Calculated properties

When tetradymite-type Sb2Te2Se is calculated with DFT-HSE06, the computed minimum direct band gap is 0.21 eV. When it is measured, the band gap is 0.34 eV (296 K, optical transmission).

When Cu2CdGeTe2S2 (No. 5) is calculated with HSEsol, the computed minimum direct band gap is 1.14 eV, the volumetric mass density is 5.63 g cm⁻³ and the energy relative to competing phases is 29 meV atom⁻¹.

We ran DFT-HSE06 on InGaSnO5 (No. 10) and found that its computed minimum direct band gap is 3.26 eV.

When CrSnSbO6 (No. 102) is calculated with r²SCAN+U, the computed minimum direct band gap is 2.51 eV and the computed band gap with SOC is 2.32 eV.

We ran DFT-HSE06 on Mg8V5O16 (P1) and found that its computed minimum direct band gap is 1.47 eV.

When Rb2TiCl4F2 (C2/m) is calculated with r²SCANh, the computed minimum direct band gap is 3.36 eV, the computed band gap with SOC is 3.31 eV, the volumetric mass density is 2.84 g cm⁻³ and the energy relative to competing phases is 10 meV atom⁻¹.

When zinc-blende ZnSe is calculated with DFT-HSE06, the computed minimum direct band gap is 2.48 eV. Experiment gives ZnSe (F-43m) a band gap of 2.8 eV (cubic).

When tetragonal LiYF4 is calculated with DFT-r2SCAN, the computed minimum direct band gap is 8.96 eV. In the lab, it shows a band gap of 10.0 eV (scheelite).

We ran DFT-HSE06 on BiTiO4 (No. 2) and found that its computed minimum direct band gap is 2.05 eV and its computed band gap with SOC is 1.96 eV.

When CsErCdTe3 (No. 63) is calculated with DFT-HSE06 (remark: 4f levels left out), the computed minimum direct band gap is 2.27 eV.

We ran r²SCANh on CuTaO3 (No. 12) and found that its computed minimum direct band gap is 2.64 eV, its volumetric mass density is 7.08 g cm⁻³ and its energy relative to competing phases is 39 meV atom⁻¹. When CuTaO3 (R-3c) is measured, the band gap is 2.23 eV (powder, diffuse reflectance).

When Ca2SnGeN4 (No. 121) is calculated with DFT-HSE06, the computed minimum direct band gap is 2.09 eV.

We ran DFT-HSE06 on BiCuPdS3 (No. 19) and found that its computed minimum direct band gap is 1.33 eV.

When CsSbAsS4 (No. 2) is calculated with DFT-HSE06, the computed minimum direct band gap is 2.53 eV and the computed band gap with SOC is 2.39 eV.

When Y3Sb5O12 (No. 217) is calculated with DFT-HSE06, the computed minimum direct band gap is 4.31 eV, the computed band gap with SOC is 4.28 eV, the volumetric mass density is 5.66 g cm⁻³ and the energy relative to competing phases is -38 meV atom⁻¹.